Simulation summary

Q: What does HSE06+D3 give for a 2D sheet of Mg₂Ga₂S₅ (bilayer, parallel stacking, S above subsurface S)?
A: The calculated minimum direct band gap is 2.470 eV and the binding energy per unit area between the two layers is 0.212 J m⁻².

Task: estimate the PBEsol result for HfRuSi [P6̄m2].
Answer: average volume per atom 15.7 Å^3/atom

Q: What does PBEsol give for VRh [Cmmm]?
A: The density of electronic states g(E) within roughly 0.4 eV on either side of the Fermi level is 0.908 states/eV per atom.

Task: estimate the vdW-DF2 result for Pd₃Cu₂Sb [Cmmm].
Answer: density of electronic states g(E) within roughly 0.4 eV on either side of the Fermi level 0.357 states/eV per atom

Task: estimate the WC result for 2H beta-CuCNS (remark: doubtful: it includes the strain energy of another functional's geometry).
Answer: formation enthalpy 0.18 eV/atom

Task: estimate the MACE-MPA-0+D3(BJ) (machine-learned potential) result for CdTiO₃ [R3c].
Answer: average volume per atom 11.4 Å^3/atom
Experimentally, CdTiO3 (Pna21) has a volume of 11.03 Å³/atom (diffraction).

Task: estimate the OFR2 result for Sc₂Zr₃Ti₃P₄ [Pmn2₁] ((2,2) superlattice) (remark: doubtful: it includes the strain energy of another functional's geometry).
Answer: formation enthalpy -1.08 eV/atom

Q: What does PET-MAD-S 1.6 (machine-learned potential) give for HfZrGe₄ [Amm2] ((1,1) superlattice)?
A: The average volume per atom is 18.0 Å^3/atom.